[HSE06] Y₃InO₆ [R3̄]: calculated lowest direct bandgap = 5.37 eV, calculated Eg^SOC = 5.20 eV; vs expt.: Y1.5In0.5O3 (alloy, Ia-3): band gap 4.7 eV (film, UV-vis transmission)
[r²SCAN] Ni2Pd [I4/mmm]: ΔHf = 0.0 eV atom⁻¹
[LDA] HfZr [P-6m2], (11-22) surface: workfunction = 3.9 eV
[r²SCAN+U] MgNi₇Al₁₆O₃₂ [Cm]: atomic volume = 9 Å^3/atom
[r²SCAN] CaCuAs [P6₃/mmc]: difference in adsorption energies (H minus Cl) at the r²SCAN level = 1.79 eV
[r²SCAN+rVV10] AgZnGaSe₃ [I4̄2d]: magnetic moment = 0.0 μ_B/atom
[r²SCANh] Ag₈SnGe₃Se₄S₈ [Cm]: ΔHf = -0.3 eV atom⁻¹
[r²SCAN] Mg₆Ni₁₆As₇ [Fm3̄m]: ΔHf = -0.3 eV atom⁻¹